DFT results

Compound; Space group; Case; Functional; Remark; Result; experiment
tetragonal AuFe₆Pt; P4/mmm, no. 123; -; GGA-PBEsol; -; net magnetization 2.02 Bohr magnetons per atom; -
LiNbO3-type FeInO₃; -; -; GGA-PBEsol; not the ground state; "DOS near E_F (about ±0.2 eV) 0.723 states/eV per atom; spin polarization around the Fermi energy -66.74 %; max. atomic spin moment m_s 2.711 Bohr magnetons"; -
WZ indium(III) phosphide; -; -; HSE06@PBE; -; calculated band gap 1.13 eV; InP (P63mc): band gap 1.42 eV (nanostructure, 300 K, photoluminescence)
GeSiO4; P21; -; DFT-LDA; -; harmonic mean of the directional hole effective masses 2.463 m0; -
trigonal bismuth iodide (BiI₃); P3̄, no. 147; (0001)-plane biaxial strain: +3.6%; DFT-LDA; -; electron band mass 0.61 m0; -
orthorhombic antimony(III) selenide (Sb₂Se₃); Pnma, no. 62; -; PBE+D3(BJ); -; harmonic mean of the directional hole effective masses 0.414 m0; -
monoclinic CdO₂Sn; Pm, no. 6; at the lattice parameters of MgSnO₂; PBE+D3(BJ); -; "avg. NN distance r_NN 2.100 Å; average of the 4 shortest interatomic distances from the Cd site 2.269 Å"; -
tetragonal Mg₂Pb₃Se₅; I4/mmm, no. 139; -; GGA-PBE; -; "cell parameter a 4.277 Å; lattice constant c 29.42 Å; ρ_calc 6.573 g cm⁻³; avg. NN distance r_NN 2.797 Å; shortest Mg–X distance (X in the first shell) 2.638 Å; distance from magnesium to the furthest atom in its first coordination sphere 3.026 Å"; -